C14H24N6Rb2 (P-1): calculated and measured properties

Volume
- calculated, r2SCAN+rVV10: 8.82 Å³/atom
- expt.: 9.30 Å³/atom (150 K, diffraction)